We ran DFT (LDA) on the (11-20) surface of Zn2SSe in P3m1 (5.8 Å film) and found that its surface energy is 0.6 J/m².
When a neutral S vacancy (site 4 of 4) in PtSSe in P3m1 (36-atom cell) is calculated with rev-vdW-DF2, the density of states within about 0.4 eV of the Fermi level is 0.273 states/eV per atom.
We ran DFT-PBE on hafnium orthosilicate in F-43m and found that its lattice constant a is 8.263 Å, its density is 3.185 g/cm³, its mean distance to the nearest neighbour is 1.685 Å and its shortest distance between two atoms is 1.633 Å. As measured, HfSiO4 (hafnon (zircon type), I41/amd) has a density of 6.97 g/cm³.
When a slab cut parallel to the (100) plane of AlCu (approximately 9 Å thick) is calculated with DFT-PBEsol, the density of states within about 0.2 eV of the Fermi level is 0.354 states/eV per atom.
We ran DFT-PBE on YCuAs2 in P4/nmm and found that its lattice constant a is 3.916 Å and its lattice constant c is 9.885 Å. Experimentally, it has a = 3.888, c = 9.881 Å (293 K, diffraction).
When a brookite titania(0 1 0) slab (13.9 Å thick film) is calculated with DFT (LDA), the theoretical smallest direct gap is 2.271 eV. In experiments on bulk TiO2 (brookite, Pbca), the band gap is 3.2 eV.
When a neutral N vacancy in ZrN in P63/mmc (36-atom cell) is calculated with DFT-PBE, the density of states within about 0.4 eV of the Fermi level is 0.302 states/eV per atom.
When a sheet of BiSbSTe2 in R3m (1 layer) is calculated with PBE0@PBE, the theoretical band gap is 1.8 eV.
When selenium disulfide in C2 is calculated with PBE+D3(BJ), the energy of mixing from Se and S in the P3121 structure is 27.34 meV/atom.
When a CoNiCu(11-20) slab in P3m1 (3.7 Å thick film) is calculated with DFT-PBEsol, the net magnetic moment is 0.9 μB per atom.
When K2NaScF6 in P4/mmm is calculated with DFT (LDA), the formation energy is -3.7 eV per atom.
When Si6CN7 in Pm (mid pair) is calculated with DFT-PBEsol, the interaction energy of the pair (negative for attraction) is 0.021 eV.
We ran DFT-PBEsol on TiBiRu2O6 in R3 and found that its density of states within about 0.4 eV of the Fermi level is 0.515 states/eV per atom, its spin polarisation near the Fermi level is -30.63 % and its largest spin moment on one atom is 0.368 μB.
We ran DFT-r2SCAN on a MgHgZnTe3(11-20) slab in P3m1 (11.2 Å thick film) and found that its ionization potential is 5.4 eV.
We ran BLYP on TiVO4 in Cmmm and found that its net magnetic moment is 0.2 μB per atom.
We ran DFT-PBE on a VMnN(1 1 0) slab in I41md (5.6 Å thick film) and found that its density of states within about 0.2 eV of the Fermi level is 0.856 states/eV per atom, its spin polarisation near the Fermi level is -22.59 % and its largest spin moment on one atom is 2.030 μB.
When NbSTe in R3m is calculated with DFT (LDA), the density of states within about 0.2 eV of the Fermi level is 1.054 states/eV per atom and the mean Fermi velocity is 2.093 10⁵ m/s.
When a hafnium monocarbide(11-20) slab in P63mc (9.5 Å thick film) is calculated with DFT-PBEsol, the work function is 3.2 eV. In experiments on HfC (Fm-3m), the work function is 3.47 eV (298 K).
When an Al-on-Cd substitution (AlCd) (site 2 of 4) in ordered CdSe0.75Te0.25 in P3m1 (sublattice concentration 1/16) is calculated with DFT-PBEsol, the substitution energy is 0.3 eV.
When a 2D form of CdI2-type iridium ditelluride (number of layers: 3) is calculated with PBE+D3(BJ), the theoretical band gap is 0.0 eV. As measured, bulk IrTe2 (C2/m) has a band gap of 0 eV (a metal, no gap).
When a Sn-on-Ti substitution (SnTi) in Hf2TiCN2 in I4mm (sublattice concentration 1/5) is calculated with DFT-PBE, the density of states within about 0.4 eV of the Fermi level is 0.285 states/eV per atom.
We ran DFT-PBEsol on a LaAlH6(11-20) slab in R-3m (9.7 Å thick film) and found that its electron affinity is 3.3 eV.
We ran GFN1-xTB (tight binding) on a neutral lattice vacancy (VGe) in germanium (32-site supercell) and found that its density of states within about 0.4 eV of the Fermi level is 0.294 states/eV per atom.
We ran PET-OMat-S (machine-learned potential) on MnCo3 in Pmmm and found that its lowest optical phonon at the zone centre (negative if imaginary) is 151.8 cm⁻¹.
When a LiAg2Ge(1 1 0) slab in Fm-3m (6.8 Å thick film) is calculated with DFT (LDA), the theoretical band gap is 0.0 eV.
When an ordered AlAs0.5Sb0.5(11-20) slab in R3m (10.5 Å thick film) is calculated with DFT-PBE, the theoretical band gap is 0.5 eV.
We ran DFT-PBE on ordered PbHf0.5Ti0.5O3 in I4mm (remark: doubtful: the cell and its end members may not have kept one structure) and found that its energy of mixing from PbTiO3 and PbHfO3 in the P4mm structure is 17.31 meV/atom.
When a rocksalt magnesium sulphide(0 0 1) slab (10.4 Å thick film) is calculated with PET-OMat-S (machine-learned potential), the surface energy is 0.4 J/m².
We ran DFT (LDA) on an ordered Zr0.5Ti0.5Si2(0 1 0) slab in Amm2 (3.6 Å thick film) and found that its density of states within about 0.2 eV of the Fermi level is 0.971 states/eV per atom.
When the (100) surface of InAl2SbAs2 in Imm2 (6.3 Å film) is calculated with DFT-r2SCAN, the surface energy is 0.7 J/m².
We ran GFN1-xTB (tight binding) on a Sb-on-Mo substitution (SbMo) in NbMoS4 in P-6m2 (sublattice concentration 1/4) (remark: doubtful: it relaxed to a cell whose proportions differ from the given one's by over 8%) and found that its density of states within about 0.4 eV of the Fermi level is 0.690 states/eV per atom.
We ran DFT-r2SCAN on the (010) surface of CoNiGeSi in Pmc21 (5.9 Å film) (remark: doubtful: it includes the strain energy of another functional's geometry) and found that its surface energy is 2.1 J/m².